Computed values

SevenNet-0 (machine-learned potential) gives Ta2Ru4CuNi (space group P4/mmm) a cell volume per atom of 14.4 Å3/atom.
DFT (PBEsol) gives CaMn<sub>2</sub>P<sub>2</sub> (space group I4/mmm, no. 139) ((001) in-plane biaxial strain of +1%) a cell volume per atom of 14.5 Å3/atom.
rev-vdW-DF2 gives ordered Hg<sub>0.4</sub>Zn<sub>0.6</sub>Te (space group I-4m2, no. 119) a cell volume per atom of 31.6 Å3/atom.
HSE06 hybrid DFT predicts that ordered Sr<sub>0.25</sub>Ca<sub>0.75</sub>Au (space group P3m1, no. 156) has a cell volume per atom of 31.1 Å3/atom.
r2SCAN meta-GGA gives L1₂-ordered Pt<sub>3</sub>Ag (ε_[111] = +2.25%, uniaxial) a cell volume per atom of 15.8 Å3/atom. Experimentally, unstrained Pt3Ag (Pm-3m) has a volume of 14.83 Å³/atom (diffraction).
DFT (PBEsol) predicts that Fe<sub>2</sub>CoNiGe<sub>8</sub> (space group Immm, no. 71) ((010) in-plane biaxial strain of -0.8%) has a cell volume per atom of 16.2 Å3/atom.
DFT-LDA gives NbCoSe<sub>2</sub> (space group P-4m2, no. 115) ((001) in-plane biaxial strain of +3.6%) a cell volume per atom of 20.5 Å3/atom.
SevenNet-l3i5 (machine-learned potential) predicts that Nb<sub>6</sub>Pd<sub>7</sub> (space group R-3m, no. 166) has a cell volume per atom of 16.7 Å3/atom.
PET-OMat-S (machine-learned potential) gives VFe<sub>2</sub>Al (space group Fm-3m, no. 225) ((001) in-plane biaxial strain of +1%) a cell volume per atom of 11.7 Å3/atom.
EAM (force field) predicts that Ta<sub>3</sub>W<sub>13</sub> (space group Amm2, no. 38) (at 2.5 GPa) has a cell volume per atom of 16.0 Å3/atom.
r2SCAN meta-GGA gives Rh<sub>4</sub>PtSi<sub>2</sub> (space group R-3m, no. 166) a cell volume per atom of 14.3 Å3/atom.
r2SCAN meta-GGA predicts that ordered GeSe<sub>0.6</sub>Te<sub>0.4</sub> (space group C2/m, no. 12) (at 1.5 GPa) has a cell volume per atom of 23.3 Å3/atom.
DFT (PBEsol) predicts that Ru<sub>2</sub>Pd<sub>8</sub>Ga (space group C2/m, no. 12) has a cell volume per atom of 14.2 Å3/atom.
r2SCAN meta-GGA gives Nb<sub>5</sub>Ta (space group P-62m, no. 189) a cell volume per atom of 18.5 Å3/atom.
SCAN+rVV10 gives C<sub>26</sub>H<sub>20</sub>N<sub>2</sub>O<sub>4</sub>Se<sub>4</sub> (space group C2/c, no. 15) a cell volume per atom of 10.8 Å3/atom.
rVV10 gives C<sub>4</sub>Se<sub>6</sub> (space group P2<sub>1</sub>/c, no. 14) (at 4 GPa) a cell volume per atom of 19.2 Å3/atom.